## frankdicksonite (barium fluoride)
r2SCAN+D3(BJ) results
calculated minimum direct energy gap: 7.495 eV
measured: smallest direct gap 11.0 eV (far-UV reflectance)

## ordered Hf0.5Zr0.5O2 in P-4m2
PBE0@PBE results
calculated minimum direct energy gap: 7.062 eV